Calculated properties

When Lu2O2Cl5 (space group Cmmm) is calculated with LDA+U, the DOS within ~0.2 eV of EF is 1.290 states/eV per atom.

When Zn4InAlO7 (space group #194) (-0.8% uniaxial strain along [1-100]) is calculated with r2SCAN, the a is 3.234 angstrom, the lattice parameter c is 32.88 angstrom, the density is 5.715 g/cm3, the average nearest-neighbor distance is 1.954 angstrom, the minimum distance from Zn to its nearest neighbors is 1.961 angstrom and the distance from zinc to the furthest atom in its first coordination sphere is 1.984 angstrom. Measurements on unstrained Zn4InAlO7 ((1,4)-type, P63/mmc) find a = 3.277, c = 32.72 Å.

When Fe3Si (space group #225) is calculated with optB86b-vdW, the V/N is 11 Å^3/atom. In experiments on Fe3Si (Fm-3m), the volume is 11.34 Å³/atom (diffraction).

When Rb2SnH5F (space group #107) is calculated with PET-MAD-S 1.6 (machine-learned potential), the bulk modulus is 14 GPa.

We ran PBEsol on RbAuSe (space group #63) (+1% biaxial strain in the (001) plane) and found that its strain energy is 0.492 meV per atom and its ⟨σ∥⟩ (tension positive) is 0.264 GPa.

We ran r2SCAN on Pd5PbAs (space group #123) (-2.4% biaxial strain in the (001) plane) and found that its ⟨σ∥⟩ (tension positive) is -5.367 GPa.

We ran HISS on Li4PtO4 (space group #87) (remark: doubtful: it relaxed to a cell whose proportions differ from the given one's by over 8%) and found that its V/N is 10 Å^3/atom.

We ran r2SCAN on CaPbGe2O6 (space group Fm-3m) and found that its bulk modulus is 200 GPa.

We ran PBEsol on Ba3ZrTi2O9 (space group #65) (at 6 GPa) and found that its directionally averaged hole effective mass (harmonic mean) is 1.256 mₑ.

When ordered Sn0.5625Si0.4375 (space group #156) (at 4 GPa) is calculated with MACE-MPA-0 (machine-learned potential), the V/N is 27 Å^3/atom.

We ran HSE06 on BaF2 (space group #129) (-1.5% uniaxial strain along [110]) and found that its average Poisson strain is 0.526 %.

We ran rigid-ion Morse (force field) on ordered Sn0.5Ge0.5O2 (space group #141) and found that its V/N is 12 Å^3/atom.